Benchmark for Pr2InGe2 (P4/mbm)

Lattice constant a
- calculated, DFT-PBEsol: 7.32 Å
- measured: 7.532 Å (diffraction)

Volume
- calculated, DFT-r2SCAN: 25.4 Å³/atom
- calculated, MACE-MPA-0 (machine-learned potential): 25.46 Å³/atom
- calculated, DFT-PBEsol: 23.45 Å³/atom
- measured: 24.66 Å³/atom (diffraction)

Lattice constant c
- calculated, DFT-PBEsol: 4.376 Å
- measured: 4.347 Å (X-ray diffraction)